Calculated properties

PdNi₃ [R3̄m], (112̄0) face, 5.1 Å film by LDA => density of states within about 0.2 eV of the Fermi level 1.952 states/eV per atom, spin polarisation near the Fermi level -83.90 %, largest spin moment on one atom 0.828 μB
In₅Sb₂PS₃ [Pmm2] by TM => onset of strong absorption (10 per μm) 2.013 eV, reflectance at 589 nm 31.45 %, refractive index at 589 nm 3.469, extinction coefficient at 589 nm 0.521, refractive index at 193 nm 1.089, extinction coefficient at 193 nm 1.965
YbAl₂Si₂ [P3̄m1], neutral aluminum vacancy defect (v_Al), 30-atom cell by mBEEF (remark: doubtful) => density of states within about 0.4 eV of the Fermi level 0.266 states/eV per atom
NaBC [P6₃/mmc], (112̄0) face, 5.6 Å film by HSE06 => surface energy 1.49 J/m²
Rb₂NaRhCl₆ [P3̄m1], (101̄0) face, 18.0 Å film by mBEEF (remark: doubtful: it includes the strain energy of another functional's geometry) => surface energy 0.14 J/m²
Ti3Pt2Ni [P21/m] by PBEsol => mean distance from Ti to its 11 nearest neighbours 2.752 Å
stannite Cu₂ZnGeTe₄, zinc-site tin (Sn_Zn), 1 in 4 by r2SCAN-L (remark: doubtful: it includes the strain energy of another functional's geometry) => substitution energy 1.35 eV
Zr₂TiGeO₈ [Cmmm] by r2SCAN+D3(BJ) => calculated band gap 2.12 eV
tin disulfide [I4̄2d], (110) face, 10.1 Å film by HSE06 => mean distance to the nearest neighbour 2.344 Å, distance between the film's outermost nuclei 10.33 Å, shortest distance between two atoms 2.199 Å
In₄Al₃Sb₇ [Imm2], neutral indium vacancy defect (v_In) (site 2 of 2), 28-atom cell by r2SCAN+D3(BJ)-ATM => calculated widest gap near the Fermi level 0.556 eV, calculated gap between filled and empty levels 0.000 eV
ZrGe₂O₆ [P3̄1m] by r2SCAN+rVV10 (remark: doubtful) => mean electron mass 0.89 electron masses
Sc4ZrNi5 [P4/mmm] by HSE06 (remark: doubtful: it includes the strain energy of another functional's geometry) => energy of formation -0.46 eV per atom
LuAg₄ [I4/m], (101) face, 10.5 Å film by BEEF-vdW (remark: doubtful) => density of states within about 0.2 eV of the Fermi level 0.478 states/eV per atom
lithium bromide [F4̄3m], bromine-site tellurium (Te_Br), 1 in 27 by B1WC => calculated widest gap near the Fermi level 3.204 eV, calculated gap between filled and empty levels 1.178 eV, net spin moment of the cell 1 μB, largest spin moment on one atom 0.537 μB [lab value: undoped LiBr (Fm-3m): optical gap 7.2 eV (lowest absorption peak)]
VMo₃B₄ [Pm] by r²SCAN => transverse speed of sound in a polycrystal 4.811 km/s, elastic Debye temperature 738.2 K
NiZnAs [F4̄3m], nickel-site cobalt (Co_Ni), 1 in 8 by HSE06 (remark: doubtful: it includes the strain energy of another functional's geometry) => substitution energy 1.16 eV
Ag5Cu3 [C2/m] by PBEsol (remark: doubtful) => density of states within about 0.4 eV of the Fermi level 0.267 states/eV per atom
ZnCdHg₄S₂Se₄ [Cm] by PET-MAD-S 1.6+D3(BJ) (machine-learned potential) => bulk modulus 54 GPa
Al8P5Bi3 [Pm] by GW (G₀W₀@r2SCAN) => calculated band gap 0.62 eV
CrCdO₆I [P312], (112̄0) face, 10.2 Å film by HSE06 (remark: not the ground state) => electron affinity 4.61 eV
ordered Mg₀.₄Cd₀.₆Se₀.₄Te₀.₆ [Imm2] by HSE06 => calculated band gap 1.89 eV
Ti4SbN2S [P-6m2], (11-20) surface, 7.9 Å film by HSE06 => density of states within about 0.2 eV of the Fermi level 0.331 states/eV per atom
paramontroseite vanadium dioxide, vanadium-site manganese (Mn_V), 12.5% Mn by PBEsol => density of states within about 0.4 eV of the Fermi level 0.519 states/eV per atom, spin polarisation near the Fermi level 68.62 %, net spin moment of the cell 9.999 μB, largest spin moment on one atom 2.860 μB
Sn3Ge2 [Cm], Sb substituting for Sn (site 6 of 6), 1 in 18 by r²SCAN => substitution energy 0.00 eV
silver aluminum sulfide [P3m1], silver-site cobalt (Co_Ag), 11.1% Co by HSE06 => calculated widest gap near the Fermi level 1.929 eV, calculated gap between filled and empty levels 1.929 eV, net spin moment of the cell 2 μB, largest spin moment on one atom 1.908 μB [lab value: undoped AgAlS2 (chalcopyrite, I-42d): band gap 3.13 eV]
TiVO₄ [P2₁/m], (010) face, 11.0 Å film by PBEsol => work function 4.86 eV
Mn₂FeNi [I4̄m2] by r²SCAN => density of states within about 0.2 eV of the Fermi level 0.798 states/eV per atom, mean Fermi velocity 3.180 10⁵ m/s, spin polarisation near the Fermi level -60.66 %, largest spin moment on one atom 3.641 μB
Ti₄BTe₂ [I4/m] by HSEsol => density of states within about 0.4 eV of the Fermi level 0.627 states/eV per atom
SrCuGa₆ [P4/mmm], neutral gallium vacancy defect (v_Ga) (next to 5 Ga), 32-atom cell by HSE06 => density of states within about 0.4 eV of the Fermi level 0.239 states/eV per atom
La₂Sc₄Ge₃O₂ [I4/mmm], (101) face, 4.2 Å film by r2SCAN+rVV10 => surface energy 1.35 J/m²
MgTi4N5 [Immm], (010) surface, 6.3 Å film by HSE06 (remark: doubtful: it includes the strain energy of another functional's geometry) => surface energy 1.29 J/m²
rhombohedral sodium azide, nitrogen-site carbon (C_N) (4-fold site), 1 in 39 by B1WC => calculated widest gap near the Fermi level 2.838 eV, calculated gap between filled and empty levels 1.836 eV, net spin moment of the cell 1 μB, largest spin moment on one atom 0.412 μB